* AlScCu$_2$O$_4$ (C2/m), on the lattice of Cu2InAlO4: DFT-PBEsol average electron effective mass 0.66 m_0
* Sn$_2$Ge$_2$SSe$_7$ (Cm): vdW-DF-cx mean atomic volume 24.1 Å³ per atom
* zinc-blende InP: PBEsol+D3 Poisson's ratio (Hill) 0.301, Vickers hardness predicted by an empirical model 4.654 GPa, longitudinal sound speed in the polycrystalline material 4.757 km s⁻¹, transverse wave speed c$_T$ in a polycrystalline solid 2.537 km s⁻¹, Debye temperature from elastic constants 287.5 K; vs measured: Poisson's ratio = 0.292 (isotropic average of measured elastic constants), microindentation hardness = 4.1 GPa, longitudinal speed of sound = 5.16 km/s, transverse speed of sound = 3.08 km/s, Debye temperature = 412 K (sphalerite, 140 K, calorimetric, from heat capacity at the stated temperature)
* Ni2SO (P4/mmm): DFT-PBE (remark: doubtful; without LO-TO splitting) maximum zone-center phonon frequency (no LO-TO splitting) 384 cm^-1
* BaCaMn₂O₆ (P4/mmm, tetragonal), biaxial ε∥ = +1%, (001) plane: DFT-PBE (remark: not the ground state) out-of-plane strain ε$_⊥$ for the (001) orientation -0.722 %
* cubic double perovskite BiBa$_2$SbO$_6$: DFT-PBE formation enthalpy -2.03 eV per atom
* LaSm (P4/mmm): PET-OMat-S (machine-learned potential) formation enthalpy 0.01 eV per atom
* TlInPt (F$\bar{4}$3m): DFT-PBE mean atomic volume 23.9 Å³ per atom
* MnK$_2$F$_4$ (I4/mmm), -1% biaxial strain in the (001) plane: DFT-PBEsol mean atomic volume 16.0 Å³ per atom
* t-HfO$_2$, +3% biaxial strain in the (001) plane: PET-MAD-S 1.6 (machine-learned potential) mean atomic volume 11.7 Å³ per atom; vs measured: unstrained HfO2 (P21/c): volume = 11.53 Å³/atom (diffraction)
* HfGeSi$_2$O$_8$ (Imm2), -1% biaxial strain in the (001) plane: HSE06@PBE calculated minimum direct band gap 4.633 eV
* Sn$_3$S$_5$Se (P3m1), -2.25% biaxial strain in the (0001) plane: DFT-PBEsol average electron effective mass 0.35 m_0
* PtS2 (P-3m1): optB88-vdW (remark: doubtful: it relaxed to a cell whose proportions differ from the given one's by over 8%) calculated bandgap energy 0.54 eV; vs measured: band gap = 0.95 eV
* NiRu$_2$HfSi$_4$ (Pm), -0.5% uniaxial strain along [001]: DFT-r2SCAN density of states within about 0.2 eV of the Fermi energy 0.297 states/eV per atom, strain-induced change in total energy 0.156 meV/atom, applied uniaxial stress (σ > 0 for tension) -0.691 GPa
* NiPt$_2$Fe (P4/mmm), +2.4% uniaxial strain along [001]: DFT-PBE density of states within about 0.2 eV of the Fermi energy 1.088 states/eV per atom, Fermi-surface average of v$_F$ 3.550 10⁵ m/s, electron spin polarization in an energy window around E$_F$ -48.36 %, highest spin moment of any atom 2.967 μ_B, strain-induced change in total energy 4.613 meV/atom, applied uniaxial stress (σ > 0 for tension) 4.550 GPa
* NiTaSi (F$\bar{4}$3m): PET-OMat-S (machine-learned potential) lowest optical phonon frequency at Γ (imaginary shown as negative) 229.4 cm^-1
* Li$_4$OS (P$\bar{4}$3m): DFT-PBEsol average electron effective mass 0.43 m_0
* SnPbK₂H₆ (P4/mmm, tetragonal): DFT-PBEsol density of states within about 0.2 eV of the Fermi energy 0.100 states/eV per atom
* Al$_2$InBP$_4$ (P3m1): PET-MAD-S 1.6 (machine-learned potential) formation enthalpy -0.30 eV per atom
* SiSSe (P3m1), on the lattice of GeSSe: DFT-HSE06 calculated bandgap energy 1.45 eV
* beta-GeTe: DFT-PBEsol mean atomic volume 25.6 Å³ per atom; vs measured: volume = 26.81 Å³/atom (diffraction)
* FeMnBa$_2$F$_8$ (P2$_1$/m): DFT-r2SCAN calculated lowest unoccupied minus highest occupied band energy on the Brillouin-zone sampling grid (can exceed the band gap, 0 if smaller than 0.1 eV) 1.18 eV
* inverse spinel SnMg$_2$O$_4$ (Imma), +3% shear strain between [010] and [001]: DFT-PBE (remark: doubtful) directionally averaged hole effective mass (harmonic mean) 2.134 m_0
* NbHf$_2$CN$_2$ (I4mm): PET-OMat-S (machine-learned potential) compression modulus 257 GPa